SevenNet-0 (machine-learned potential) gives B1 ErAs an enthalpy of formation of -1.5 eV/atom. As measured, ErAs (Fm-3m) has a formation enthalpy of -75.6 kcal/mol (NaCl structure).

GGA-PBE predicts that rhombohedral Ga2NP (R3m) has an atomic volume of 16 Å3/atom.

DFT-LDA predicts that tetragonal CuPt2 (I4/mcm) has a calculated E_gap of 0.0 eV.

HSE06 hybrid DFT gives monoclinic ZnMgO2 (Cm) (ordering with Cm symmetry, 44% of pairs unlike) a calculated E_gap of 3.6 eV. Experimentally, Mg0.5Zn0.5O (alloy) has a band gap of 4.5 eV (film, metastable solid solution).

GGA-PBE gives cubic LuB6 (Pm-3m) a Poisson's ratio (Hill) of 0.348.

rSCAN predicts that rhombohedral Zn3PbMgS5 (R3m) (remark: doubtful) has a directionally averaged hole effective mass (harmonic mean) of 0.574 m_e.

r2SCAN meta-GGA gives Ti2SiSn (P-6m2) a density of states within about 0.2 eV of the Fermi energy of 0.727 states/eV per atom and a ⟨vF⟩ of 4.477 10⁵ m/s.

GGA-PBE gives trigonal Al3Sc2BN6 (P3m1) an effective mass of electrons of 0.70 m_e.

GGA-PBEsol predicts that a 2D slab of GaInS2 (+1% in-plane biaxial strain) has a strain-induced change in total energy of 1.445 meV/atom and a mean in-plane stress (σxx + σyy)/2 (negative in compression) of 0.881 N/m.

GGA-PBEsol gives a 2D slab of GeSe a valence band maximum below the vacuum level of 4.3 eV.

revPBE+D3(BJ) predicts that a 2D slab of Bi2S3 has a CBM depth below vacuum of 5.1 eV.

r2SCAN+D4 gives cubic InAl3As4 (P-43m) a lowest q = 0 optical phonon frequency ν_opt (minus sign if imaginary) of 74.92 cm-1.

Stillinger-Weber (force field) gives trigonal ZnHgSe2 (P3m1) (under biaxial strain of +2% in the (0001) plane, other dimensions fixed) a strain-induced change in total energy of 9.082 meV/atom and a mean biaxial stress (tension positive) of 2.768 GPa.

revPBE gives cubic GaScO3 (Pm-3m) a Poisson's ratio (Hill) of 0.401.

GGA-PBE gives GeSiO4 (P21) (-2.4% biaxial strain in the (100) plane) (remark: doubtful) a nearest-neighbor distance averaged over all atoms of 1.685 Å, a minimum distance from Ge to its nearest neighbors of 1.768 Å and a longest Ge–neighbour distance in the first coordination sphere of 1.781 Å.

SevenNet-0 (machine-learned potential) predicts that FeNi6Al (P4/mmm) has an enthalpy of formation of -0.2 eV/atom.

HSE06 hybrid DFT gives tetragonal Hf3PbBa2O9 (P4/mmm) a calculated direct band gap of 4.622 eV.

GW (G₀W₀@PBE) predicts that orthorhombic GeTeO4 (Cmmm) (cell parameters taken from SnTeO4) has a calculated direct band gap of 1.608 eV.

PET-OMat-S (machine-learned potential) predicts that orthorhombic CoRu5NbTa (Pmm2) has a VRH shear modulus G of 112.7 GPa and a Young's modulus E in the Hill approximation of 294.7 GPa.

GGA-PBE gives tetragonal NiTiSi4 (P4/mmm) (remark: doubtful: it includes the strain energy of another functional's geometry) an enthalpy of formation of -0.3 eV/atom.

r2SCAN meta-GGA predicts that monoclinic VTaO5 (P2_1/m) (remark: doubtful: it includes the strain energy of another functional's geometry) has an enthalpy of formation of -2.8 eV/atom.

GGA-PBEsol gives AlW7 (P2/m) a density of states within about 0.2 eV of the Fermi energy of 0.493 states/eV per atom.

HSE06 hybrid DFT gives SrPbTi2O6 (I-42m) (+3% uniaxial strain along [001]) a calculated E_gap of 2.9 eV. In experiments on Pb0.5Sr0.5TiO3 (alloy), the optical gap is 3.55 eV (film).

PET-OMat-S+D3(BJ) (machine-learned potential) gives VSnS4 (P3m1) (+1% biaxial strain in the (0001) plane) a strain-induced change in total energy of 1.696 meV/atom and a mean biaxial stress (tension positive) of 1.353 GPa.

PET-OMat-S (machine-learned potential) predicts that rock-salt LiCl (Fm-3m) has an atomic volume of 17 Å3/atom. Experiment gives it a volume of 17.00 Å³/atom (diffraction).

GGA-PBEsol gives trigonal CuPt2Co5 (P3m1) (under biaxial strain of +1.5% in the (0001) plane) an atomic volume of 12 Å3/atom.

r2SCAN meta-GGA gives rhombohedral ZnCdO2 (R3m) an enthalpy of formation of -1.3 eV/atom.

PET-OMat-S (machine-learned potential) gives Ga3P2As (Imm2) an atomic volume of 22 Å3/atom.

MACE-MPA-0 (machine-learned potential) gives trigonal NbZr5C3N3 (P3m1) (remark: without LO-TO splitting) a highest phonon wavenumber at q = 0 (without LO–TO splitting) of 558 cm-1.

PET-MAD-S 1.6 (machine-learned potential) gives monoclinic Ga5InP6 (Cm) an enthalpy of formation of -0.5 eV/atom.

GGA-PBE gives α-Si3N4 (under biaxial strain of +0.5% in the (0001) plane) an effective mass of electrons of 0.72 m_e. In the lab, Si3N4 (amorphous) shows an electron mass of 0.5 m_e (film, approximate value).

GGA-PBE predicts that hexagonal NiLaAs (P6_3/mmc) has an atomic volume of 21 Å3/atom.